Computed values

- Hg₂BeTe₃ [Cmc2₁, #36], temperature: 300, mass of: Hg, mass: 24.3: Boltzmann equation in r2SCAN+rVV10, with Hg's mass set to 24.3 directionally averaged κL at room temperature from the r2SCAN phonon BTE with one element's mass altered 1.84 W m-1 K-1, maximum directional κL at room temperature from the r2SCAN phonon Boltzmann transport equation with one element's mass modified 1.99 W m-1 K-1, r2SCAN BTE phonon thermal conductivity κph in the direction of poorest heat conduction at room temperature, with one element assigned a different mass 1.69 W m-1 K-1, ratio of κph along the most conductive direction to that along the least conductive at room temperature with one element assigned a different mass (Boltzmann transport, r²SCAN meta-GGA) 1.18, isotopically pure average lattice thermal conductivity at room temperature (r2SCAN, BTE, one element's mass changed) 1.86 W m-1 K-1, mean relative phonon linewidth at room temperature (BTE, r2SCAN, one element's mass changed) 4.83 %
- Cu₁₀In₇ [C2/m, #12], (001) face: r²SCAN surface formation energy 1.01 J/m2
- Hf3TaRu4 [P4/mmm], (001) surface: r²SCAN surface formation energy 2.69 J/m2
- LaCoGe₃ [I4mm, #107]: r²SCAN total magnetic moment per atom 0.00 μB per atom
- Sr2Cu(PO4)2 [C2/m]: r2SCAN+U G 31 GPa, Young's modulus (Y) 82 GPa
- InS [P6₃/mmc, #194]: AMSET without the carriers' screening of phonons (r2SCAN's bands fitted to HSE06's, with spin-orbit coupling) fraction of electron scattering due to polar phonons in the pure crystal at 600 K 96 %, ratio of the maximum n-type power factor along the best axis to the worst-axis power factor at the same carrier concentration (AMSET, 600 K) 1.2, peak n-type thermoelectric power factor S²σ at 600 K along the most favorable axis, from AMSET 6.0 μW/(cm K²), electron conductivity σn at 600 K (10¹⁹ electrons/cm³, AMSET) 141 S/cm, AMSET-calculated mobility at 600 K for an electron concentration of 10¹⁹ cm⁻³ 88 cm²/Vs
- Sr4BiNTe [I4mm], temperature: 600, carriers: holes, doping: 19: AMSET, without screening, in r2SCAN with spin-orbit coupling p-type carrier mobility at 600 K computed with AMSET 11 cm²/Vs, AMSET thermopower at 600 K for 10¹⁹ cm⁻³ hole doping 317 μV/K, p-type PF_max (AMSET, 600 K) 3.2 μW/(cm K²)
- MgSn2As2 [Cmc21], (010) surface: r2SCAN+rVV10 surface formation energy 0.69 J/m2
- La2Sn2O7 [Fd-3m]: r²SCAN ΔHf -2.81 eV/atom; vs measured: formation enthalpy = -3091 kJ/mol (drop solution calorimetry with the oxides' enthalpies)
- Te2Se3Br [P-1], (11-1) surface: r2SCAN+rVV10 surface formation energy 0.18 J/m2
- TlPr₄Te₃ [I4/mmm, #139]: r2SCAN+rVV10 bandwidth of hyperbolic dispersion 0.00 eV, CIELAB chroma C*ab 9, CIELAB lightness 68, a* -1, CIE b* 9, lowest plasma energy Ep over electric-field directions 2.81 eV
- Cs3Au6Tl5 [Immm]: r²SCAN ΔHf -0.20 eV/atom
- CdI2-type GeI2 [P-3m1]: optB86b-vdW ρ 5.09 g/cm3, decomposition energy (negative if stable) -132 meV/atom
- KCdScTe₃ [Cmcm, #63]: r2SCAN+rVV10 G 14 GPa, Young's modulus (Y) 36 GPa
- Nb₃SiC [Cmcm, #63]: anisotropic Eliashberg theory in r2SCAN superconducting transition temperature from anisotropic Eliashberg theory in r2SCAN, including any correction for spin-orbit coupling 1.3 K
- LaY₃S₆ [P2₁/m, #11]: HSE06 calculated E_gap 1.84 eV
- Ra₅Ta₄O₁₅ [P3̄m1, #164], temperature: 300: HSE06 phonon thermal conductivity along c at room temperature from Boltzmann transport calculations with the HSE06 hybrid functional 1.77 W m-1 K-1
- Ti3NbC4 [Cmmm]: r²SCAN bulk modulus B0 276 GPa
- Hg₅Se [C2/m, #12]: r2SCAN+rVV10 total magnetic moment per atom 0.00 μB per atom
- Ba₂HfSnO₆ [Fm3̄m, #225]: r²SCAN ρ 7.75 g/cm3, decomposition energy (negative if stable) -8 meV/atom, atomization energy per atom 6.15 eV/atom
- YMoN₂ [P1̄, #2], temperature: 300: Boltzmann equation in r2SCAN orientationally averaged κ_lat at room temperature from r2SCAN 16.37 W m-1 K-1, minimum over directions of the lattice thermal conductivity κl at room temperature from r2SCAN Boltzmann transport 13.38 W m-1 K-1, ratio of maximum to minimum directional lattice thermal conductivity at room temperature from the Boltzmann transport equation with the r2SCAN functional 1.42, mean phonon Γ/ω at room temperature (r2SCAN BTE) 0.60 %, off-diagonal share of the lattice thermal conductivity at room temperature from r2SCAN Boltzmann transport 1.00 %
- In₂Te [P3̄m1, #164], spin-orbit: if heavy: Eliashberg theory (on r2SCAN's linear response, with PBEsol's spin-orbit correction) r2SCAN-based isotropic Migdal–Eliashberg critical temperature corrected for spin-orbit interaction where applicable 1.0 K, superconducting transition temperature from anisotropic Eliashberg theory in r2SCAN, including any correction for spin-orbit coupling 1.0 K, electron-phonon coupling strength 0.569, logarithmically averaged phonon energy ħω_log 7.1 meV, Sommerfeld constant from r2SCAN with any spin-orbit coupling correction included 3.23 mJ/(mol K²), clean-limit λL (r2SCAN, SOC-corrected where applicable) 56 nm
- Mo5Ge3 [I4/mcm]: PBEsol G 108 GPa, Young's modulus (Y) 281 GPa
- V₅Ge₂B [I4/mcm, #140], (101) face: r²SCAN vacuum work function 3.87 eV
- Li₂TiSiO₅ [Pnma, #62]: r²SCAN static relative permittivity 10.4; vs measured: Li2TiSiO5 (P4/nmm): static permittivity = 9.89 (powder, microwave resonance with a network analyser)
- SmCu2Si2 [I4/mmm]: r²SCAN V/N 16.0 A^3/atom
- Pd₂Au₇ [C2/m, #12]: r²SCAN ρ 17.39 g/cm3, decomposition energy (negative if stable) -1 meV/atom, atomization energy per atom 3.66 eV/atom, DOS at the Fermi level 0.29 per eV per atom
- Zr₃PbN [Cmcm, #63], (010) face: r²SCAN surface formation energy 1.41 J/m2
- Ag₂SiS₃ [P2₁/c, #14]: r²SCAN V/N 21.5 A^3/atom
- Y3Ge7 [Cmmm]: r2SCAN, from the optical spectrum conduction-electron plasma energy 4.27 eV
- CaLaFeSnO₆ [Pc, #7]: r2SCAN+U V/N 12.4 A^3/atom
- CaPd₂As₂ [I4/mmm, #139]: r²SCAN electrical resistivity due to phonon scattering at room temperature in the direction of highest conductivity (r²SCAN plus any spin-orbit coupling correction) 16.47 μΩ·cm